We ran DFT (r2SCAN) on B32 LiAl and found that its transport spin polarisation Pt (negative for minority spin) is 0.00 %, its minimum plasma frequency over all directions is 2.64 eV, its maximum directional plasma frequency ωp,max is 2.64 eV, its product of bulk resistivity and electron mean free path is 41.5 10⁻¹⁶ Ω m², its ρλ along the best axis is 41.5 10⁻¹⁶ Ω m² and its highest ρλ among the transport axes is 41.5 10⁻¹⁶ Ω m². When Fe1 Si1 W1 (space group #216) is calculated with hybrid DFT (HSE06), the calculated E_gap is 0.58 eV. When Ruddlesden-Popper BaLa2Fe2O7 is calculated with DFT (r2SCAN), the maximum on-site magnetic moment is 3.72 μ_B, the Js is 0.00 T and the energy of the lowest non-ferromagnetic order relative to the ferromagnetic state is -339 meV per magnetic atom. We ran r2SCAN+rVV10 on H6 Na2 O6 Pt1 (space group #148) and found that its low-frequency dielectric constant is 6.2. We ran DFT (PBEsol) on B4 Mg1 V1 (space group #191) and found that its crystallographic density Dx is 3.83 g/cc, its energy relative to competing phases is 21 meV/atom and its DOS at the Fermi level is 0.47 per eV per atom. When Al1 Cd1 Sb1 Te1 (space group #31) is calculated with r2SCAN+rVV10, the crystallographic density Dx is 5.11 g/cc, the energy relative to competing phases is 6 meV/atom and the cohesive energy is 2.96 eV atom⁻¹. We ran r2SCAN+rVV10 on Bi2Te3O8(TeO3) (space group P21/c) and found that its average volume per atom is 15.1 A^3/atom. As measured, Bi2Te3O8(TeO3) (P21/c) has a volume of 15.40 Å³/atom (diffraction). When Hf4 Mg1 N5 (space group #87) is calculated with phonons alone in r2SCAN, at 300 K, the electron mean free path λ at 300 K (r2SCAN) is 7.6 nm. We ran anisotropic Eliashberg theory in r2SCAN on Ti2InN MAX phase and found that its superconducting transition temperature from anisotropic Eliashberg theory with the r2SCAN functional is 1.8 K. In experiments on Ti2InN (P63/mmc), the superconducting temperature is 7.3 K (Cr2AlC type, polycrystal, resistivity). When Ga3 La1 Pd2 (space group #191) is calculated with phonons alone in r2SCAN, at 300 K, the electron λ_mfp(300 K) is 7.5 nm and the phonon-limited electrical resistivity at 300 K (r2SCAN, including any spin-orbit correction) is 19.04 μΩ·cm. We ran r2SCAN+U on Ca1 Fe1 La1 O6 Sb1 (space group #1) and found that its compression modulus is 147 GPa. We ran DFT (r2SCAN) on a (0001)-oriented Ba4 Ga5 Zn3 surface (space group #187) and found that its surface energy γ is 0.77 J/m^2. When Sb2Te2S (space group R-3m) is calculated with HSE06 with spin-orbit coupling where it matters, the electron band mass is 0.19 m_e. We ran hybrid DFT (HSE06) on Y2HfO5 (space group Cmcm) and found that its largest eigenvalue of the κl tensor at 300 K (HSE06 + BTE) is 12.78 W/(m·K). We ran r2SCAN+U on a (100)-oriented Mg1 Mo2 O4 surface (space group #227) and found that its surface energy γ is 1.68 J/m^2. When C11b MoSi2 is calculated with DFT (r2SCAN), the lowest principal value of ρe-ph at 300 K from r2SCAN with any correction for spin-orbit interaction is 11.62 μΩ·cm. When O9 Te4 (space group #148) is calculated with r2SCAN+rVV10, the fully quasi-harmonic mean linear thermal expansivity at T = 300 K computed with r2SCAN is 9.5 10⁻⁶/K and the proportion of the positive part of the thermal expansion coefficient α at 300 K cancelled by phonons with Grüneisen parameter γ < 0, from the r2SCAN functional is 0.00 %. We ran r2SCAN, from the Fermi surface on InTa2Se4 (space group P-6m2) and found that its average unscreened plasma frequency is 2.13 eV. When Be1 O2 Zn1 (space group #33) is calculated with HSEsol, the calculated minimum vertical gap between the valence and conduction bands is 4.81 eV, the crystallographic density Dx is 5.01 g/cc and the energy relative to competing phases is 29 meV/atom. We ran Boltzmann equation in r2SCAN on N6 W1 Zr3 (space group #36) and found that its Wigner coherence term as a fraction of the total lattice thermal conductivity at 300 K (r2SCAN, Boltzmann transport) is 6.40 %, its ratio of largest to smallest principal lattice thermal conductivity at 300 K from the phonon Boltzmann equation at the r²SCAN level is 1.67, its smallest principal value of the lattice thermal conductivity tensor at 300 K from the Boltzmann transport equation with r²SCAN is 4.64 W/(m·K), its average phonon broadening relative to mode frequency at 300 K from the BTE with the r2SCAN functional is 1.68 %, its mean κ_lat at T = 300 K obtained by solving the phonon Boltzmann equation with r2SCAN force constants is 6.47 W/(m·K) and its mean phonon thermal conductivity κph at 300 K and 20 nm grain size calculated with the r2SCAN functional is 2.61 W/(m·K). We ran r2SCAN+U on Cr2 O6 Pd1 (space group #136) and found that its rigidity modulus is 98 GPa and its Young modulus is 258 GPa. We ran r2SCAN+rVV10 on Al1 As2 K2 Li1 (space group #72) and found that its highest principal lattice thermal conductivity (LTC) at 300 K from an r2SCAN phonon BTE calculation is 5.13 W/(m·K). When K2Cu3Ge5O14 (space group P-1) is calculated with Boltzmann equation in r2SCAN+U (remark: without scattering by spins), the lattice thermal conductivity anisotropy κ_max/κ_min at 300 K (r2SCAN+U, BTE) is 2.45, the lattice thermal conductivity along the least conductive direction at 300 K (BTE, r2SCAN+U) is 1.28 W/(m·K), the directionally averaged κL at 300 K (BTE, r2SCAN+U) is 2.26 W/(m·K) and the average lattice thermal conductivity at 300 K for a grain size of 20 nm (r2SCAN+U) is 1.45 W/(m·K). When Mg3 Mn1 Te4 (space group #115) is calculated with r2SCAN+rVV10, the rigidity modulus is 13 GPa and the Young modulus is 35 GPa.